DFT results

crystal & space group & case & method & remark & result & experimental value \\
\hline
Mn2TaMoO6 & R3 & - & HSE & - & volume 11.5 Å³ per atom & - \\
InO₂H & Pmn2₁ & - & HSE & - & computed least direct gap 3.55 eV; density 6.12 g/cm³; energy above competing phases 6 meV/atom & optical gap 3.7 eV (at an unstated temperature, by diffuse reflectance, on a powder), density 6.25 g/cm³ (X-ray density) \\
Ti₃C₂O₂ & R3̄m & - & r2SCAN+rVV10 & - & shear modulus 62 GPa; Young's modulus 157 GPa & - \\
V₂TaFeO₈ & Immm & - & r2SCAN+U & - & formation energy -2.50 eV per atom & - \\
Co₃FeY₂ & R3̄m & - & r²SCAN & - & formation energy -0.09 eV per atom & - \\
ThCa₂F₈ & I4/mmm & - & PBE0 & - & magnetic moment 0.00 μB per atom & - \\
VLuO₃ & Fddd & - & r2SCAN+U & - & volume 12.6 Å³ per atom & - \\
WCsCl₄ & Cmcm & - & r2SCAN+U+rVV10 & - & density 3.95 g/cm³ & - \\
WCdMg₂O₆ & R3 & - & r²SCAN & - & density 6.45 g/cm³; energy above competing phases 27 meV/atom; cohesive energy 5.36 eV/atom & - \\
RuBiBaO₅ & C2/c & - & r²SCAN & - & volume 14.7 Å³ per atom & - \\
Bi₅Mg₅Pr₂ & R3̄m & - & r²SCAN & 4f moments left out & magnetic moment 0.00 μB per atom & - \\
AlAg₂TlS₄ & I4̄ & - & r2SCAN+rVV10 & - & formation energy -0.55 eV per atom & - \\
HfZnF₆ & R3̄ & - & GGA-PBE & - & formation energy -3.23 eV per atom & - \\
Y₄SrBa₂O₉ & R3c & - & BEEF-vdW & - & formation energy -3.30 eV per atom & - \\
ThNiP & P4/nmm & - & r²SCAN & - & density 9.72 g/cm³; energy above competing phases 287 meV/atom; cohesive energy 5.67 eV/atom; states at Fermi level 0.42 per eV per atom & - \\
VAlO₄ & I4̄ & temperature: 800 & PET-MAD corrected by r2SCAN & - & difference between the largest and the smallest expansion along the cell's axes, from 300 K to 800 K, in dynamics under a potential corrected by DFT 0.7 10⁻⁶/K & - \\
Mn₂BiNaO₆ & R3̄ & - & r²SCAN & - & largest atomic moment 2.38 μB; magnetisation 0.00 T; lead of parallel spins over the best other order -32 meV per magnetic atom & - \\
BaCa4S5 & C2/m & site: Ba & PBEsol ΔSCF, scaled to measurement & - & energy of Ce³⁺'s lowest 4f-5d absorption 2.79 eV; energy of Ce³⁺'s 5d-4f emission 2.54 eV & - \\
MnBeSiO₄ & Pc & - & r2SCAN+U & - & magnetic moment 0.00 μB per atom & - \\
Bi₂CaCl₂ & P3̄m1 & - & r2SCAN+rVV10 & - & formation energy -1.63 eV per atom & - \\
half-Heusler PtYSb & - & - & r²SCAN & - & volume 23.8 Å³ per atom & volume 23.05 Å³/atom (diffraction) \\
Cr₃O₄ & P1̄ & - & r2SCAN+U & - & volume 10.9 Å³ per atom & - \\
FePS & P21/c & - & r²SCAN & - & Debye mean of the sound speeds 5.96 km/s; highest sound speed in any direction 9.33 km/s; lowest sound speed in any direction 4.69 km/s; acoustic impedance of a polycrystal 43.3 MRayl; least lattice thermal conductivity at 300 K by Cahill's model 1.43 W/(m K) & - \\
BeCaO₂ & P3₁21 & - & DD-r2SCANH & - & excess of the least direct gap over the band gap by DD-r2SCANH 0.20 eV & - \\